First-principles data

- ordered Mg₀.₇₅Hg₀.₂₅Se [Pmn2₁]: r2SCAN and r2SCAN+rVV10 static relative permittivity 8.8
- LiB₁₃C₂ [Imma]: r²SCAN static relative permittivity 12.9
- scandium niobate [I4₁/a]: r²SCAN static relative permittivity 32.7
- BiCoO₅As [P1̄]: r2SCAN+U and HSE06 static relative permittivity 13.2
- copper hydrogen phosphate [R3̄]: r2SCAN and HSE06 static relative permittivity 4.8
- Mg2InVO6 [R3]: r²SCAN static relative permittivity 19.1
- ordered La₂Se₀.₅S₂.₅ [Immm]: r2SCAN and r2SCAN+rVV10 static relative permittivity 17.8
- defect chalcopyrite mercury thiogallate: r²SCAN static relative permittivity 11.2
- ZnNaAs [P4/nmm]: r²SCAN static relative permittivity 17.4
- Bi₂Ge₂Te₅ [R3m]: r2SCAN and r2SCAN+rVV10 static relative permittivity 57.8
- ZnCaGeO₄ [Cmcm]: r²SCAN static relative permittivity 8.9
- Tl₂Zn(H₂P₂O₇)₂·2H₂O [P1̄]: r²SCAN static relative permittivity 8.2
- perovskite TiYO₃ [Pnma]: PBEsol+U static relative permittivity 19.7 [experiment: static permittivity 13.7 (orthorhombic GdFeO3-type perovskite, single crystal, along c, 25 K, far-infrared spectroscopic ellipsometry)]
- ThMnSe₃ [Cmcm]: r2SCAN and PBEsol+U static relative permittivity 26.9
- FeW₃P₆O₂₄ [P1]: r2SCAN+U and HSE06 static relative permittivity 9.7
- HfAg₂S₃ [Cmce]: r²SCAN static relative permittivity 20.9